First-principles data

Task: estimate the PBEsol+D3 result for β-H₂CdO₂ (-1% (0001) biaxial strain).
Answer: volume 9 Å³/atom
Experimentally, unstrained H2CdO2 (Cm) has a volume of 9.85 Å³/atom (diffraction).